Computed values

Crystal & Symmetry & System & Theory & Remark & Result & observed \\
\hline
W2Nb2Ge3Si5 & P4mm & - & optB88-vdW & - & formation enthalpy -0.08 eV atom⁻¹ & - \\
LiBaBO3 & C2/m & - & SevenNet-0 (machine-learned potential) & - & formation enthalpy -2.58 eV atom⁻¹ & - \\
Mg2SiO4 & P-3m1 & +3% (0001) biaxial strain & r²SCAN+D3(BJ)-ATM & - & static k value 9.3 & unstrained Mg2SiO4 (forsterite, Pnma): static permittivity = 6.5 (commercial forsterite ceramic) \\
Mg3BN3 & P4/mmm & - & TASK & - & computed min. direct gap 1.681 eV & - \\
LaMnPb & P4/nmm & - & DFT-LDA & not the ground state & average DOS within approximately ±0.2 eV of the Fermi level 1.093 states/eV per atom; spin polarisation near the Fermi level -36.74 %; maximum spin magnetic moment on a single atom 3.315 μ_B & - \\
HfSn3O8 & P-4m2 & uniaxial strain ∥ [001]: -1% & GGA-PBEsol & without LO-TO splitting & highest Γ-point phonon frequency 735 cm⁻¹ & - \\
CdVAlO4 & Imma & - & GGA-PBEsol & - & average DOS within approximately ±0.4 eV of the Fermi level 0.397 states/eV per atom; spin polarisation near the Fermi level 99.46 %; G_VRH 55.04 GPa; Young's modulus (Voigt–Reuss–Hill average) 149.9 GPa; maximum zone-centre phonon frequency ω_max of the modelled cell 697.3 cm⁻¹; maximum spin magnetic moment on a single atom 1.597 μ_B & - \\
Ba2ZrPbO6 & Fm-3m & uniaxial strain ∥ [111]: -0.5% & vdW-DF-C09 & - & strain-induced change in total energy 0.220 meV atom⁻¹; uniaxial tensile stress (negative in compression) -0.926 GPa & - \\
RbY2TlS4 & P-6m2 & - & SCAN & doubtful: it includes the strain energy of another functional's geometry & formation enthalpy -1.96 eV atom⁻¹ & - \\
Ga2AlBSb4 & P-42m & - & PET-OMat-S (machine-learned potential) & - & C44 37.87 GPa; Poisson's ratio from the Hill-averaged bulk and shear moduli 0.264; empirical Vickers hardness estimate 4.610 GPa; polycrystalline longitudinal elastic wave velocity vl 4.313 km/s; transverse acoustic velocity vT in polycrystalline form 2.441 km/s; Debye temperature derived from elastic moduli 269.7 K & - \\
AuAlS2 & I-42d & - & GGA-PBEsol & - & wavenumber of the lowest-lying optical phonon at the Brillouin zone centre (negative if imaginary) -29.50 cm⁻¹ & - \\
In2Au4AsBi & I4/mmm & - & HISS & doubtful: it relaxed to a cell whose proportions differ from the given one's by over 8% & computed electronic band gap 0.00 eV & - \\
ordered Mg0.5Zn0.5O & P-4m2 & 15 GPa & DD-r²SCANH & - & computed electronic band gap 5.23 eV & Mg0.5Zn0.5O (alloy): band gap = 4.5 eV (film) \\
In3SbSe2 & I4/mmm & +1.6% uniaxial strain along [110] & DFT-LDA & - & average DOS within approximately ±0.2 eV of the Fermi level 0.334 states/eV per atom; strain-induced change in total energy 1.907 meV atom⁻¹; uniaxial tensile stress (negative in compression) 1.512 GPa & - \\
Ta3TiW4 & P4/mmm & - & r²SCAN & - & intrinsic resistivity at 300 K 13.9 μΩ cm & - \\
VOCl & Pmmn & - & HSE12 & - & magnetic moment per atom 0.67 μB/atom & - \\
TiO2-II & - & -1.5% equibiaxial strain in (001), other strain components zero & HSE & - & computed min. direct gap 4.281 eV & unstrained TiO2 (anatase, I41/amd): smallest direct gap = 3.5 eV \\
TaVSn2 & I4mm & - & HSE & without LO-TO splitting & highest Γ-point phonon frequency 221 cm⁻¹ & - \\
PtAu & P63/mmc & - & HISS & - & volume per atom 16.2 Å³ per atom & - \\
CdBi2Te2Se2 & C2 & - & SevenNet-l3i5 (machine-learned potential) & - & formation enthalpy -0.24 eV atom⁻¹ & - \\
TiAgGa & P4/nmm & - & PET-MAD-S 1.6 (machine-learned potential) & without LO-TO splitting & highest Γ-point phonon frequency 236 cm⁻¹ & - \\
MgNbCu4 & F-43m & - & vdW-DF-C09 & - & computed electronic band gap 0.00 eV & - \\
MgCdZnO3 & P6_3mc & - & r²SCAN & - & hole conductivity effective mass (directional harmonic mean) 0.946 m0 & - \\
baddeleyite-type TaNO & - & -2% (001) biaxial strain & DD-r²SCANH & - & computed min. direct gap 3.375 eV & unstrained TaNO (P21/c): smallest direct gap = 2.67 eV (powder, optical) \\
YScO3 & P2_1/m & - & GGA-PBEsol & without LO-TO splitting & highest Γ-point phonon frequency 617 cm⁻¹ & - \\
ordered Cd0.75Hg0.25Te & Pmm2 & - & GGA-PBEsol & - & wavenumber of the lowest-lying optical phonon at the Brillouin zone centre (negative if imaginary) 23.58 cm⁻¹ & - \\
In4P2AsSb & P-4m2 & - & GGA-PBEsol & - & bulk modulus B 56 GPa & - \\
ordered Mg0.2Zn0.8Se & I-4m2 & - & GGA-PBEsol & - & computed min. direct gap 1.427 eV & - \\
LaYO3 & Imma & - & GGA-PBEsol & - & volume per atom 15.1 Å³ per atom & - \\
Ba2GeAl & R3m & - & GGA-PBEsol & - & formation enthalpy -0.40 eV atom⁻¹ & - \\
hexagonal close-packed Ru & - & uniaxial strain ∥ [11-20]: -1.5% & HSE & - & wavenumber of the lowest-lying optical phonon at the Brillouin zone centre (negative if imaginary) 206.8 cm⁻¹ & - \\
CdZn5Se6 & P-4m2 & - & GW (G0W0@PBEsol) & - & computed min. direct gap 1.964 eV & CdZn5Se6 (alloy, F-43m): band gap = 2.43 eV (295 K, free-exciton photoluminescence) \\